| Compound | Space group | Case | Theory | Remark | Volume [Å³ per atom] | experiment |
|---|---|---|---|---|---|---|
| NdSi12V4 | Im-3 | - | GGA-PBE | - | 18.0 | - |
| MoSSeTi | P3m1 | +0.75% uniaxial strain along [11-20] | LDA | - | 14.9 | - |
| Cr3GaP | Pm-3m | - | GGA-PBE | doubtful | 16.5 | - |
| C15 LaNi2 | Fd-3m | -4.5% biaxial strain in the (001) plane | GGA-PBE | - | 16.1 | unstrained LaNi2 (Fd-3m): volume = 16.29 Å³/atom (diffraction) |
| AuCl3In2 | P-3m1 | at 3 GPa | PET-OMat-S (machine-learned potential) | - | 26.0 | - |
| Fe9NiPdPt | Amm2 | -1.5% biaxial strain in the (100) plane | GGA-PBEsol | - | 11.8 | - |
| Cd4S2SeTe | Cm | - | SevenNet-l3i5 (machine-learned potential) | - | 29.5 | - |
| TiWO5 | I4mm | - | GGA-PBEsol | - | 17.4 | - |
| TiSiO4 (titanium orthosilicate) | F-43m | - | GGA-PBEsol | - | 20.6 | - |
| CoFeNi2 | Pmm2 | - | MEAM (force field) | - | 11.2 | - |
| CoV2Se4 | C2/m | - | LDA | - | 15.9 | - |
| cubic perovskite AlBiO3 | - | at 6 GPa | GGA-PBEsol | - | 10.3 | - |
| O6Si2Sn | C2 | - | LDA | - | 13.4 | - |
| BaSrTi2O6 | I4mm | +1.2% biaxial strain in the (001) plane | GGA-PBEsol | - | 12.4 | - |
| AsBaNi2P | P4mm | - | MACE-MPA-0 (machine-learned potential) | - | 19.3 | - |
| HfLaNO2 | Imma | - | r²SCAN | - | 13.9 | - |
| B2 CoAl | Pm-3m | - | r²SCAN | - | 11.2 | - |
| MnOSZn | P3m1 | -0.75% uniaxial strain along [0001] | SevenNet-l3i5 (machine-learned potential) | - | 17.0 | - |
| Ru (elemental ruthenium) | - | at 10 GPa | SevenNet-0 (machine-learned potential) | - | 13.5 | Ru (P63/mmc) at ambient pressure: volume = 13.55 Å³/atom (diffraction) |
| MoW6 | Fmmm | +0.75% uniaxial strain along [010] | PET-OMat-S (machine-learned potential) | - | 16.2 | - |
| Bi3Sb | Pm | +0.75% uniaxial strain along [001] | LDA | - | 33.3 | - |
| wurtzite boron monophosphide | P63mc | - | LDA | - | 11.3 | BP (F-43m): volume = 11.68 Å³/atom (diffraction) |
| Li2LuCl5 | I4/m | -1.5% uniaxial strain along [110] | LDA | - | 21.1 | - |
| Sn2CGe | P3m1 | - | PET-OMAD-S (machine-learned potential) | - | 21.6 | - |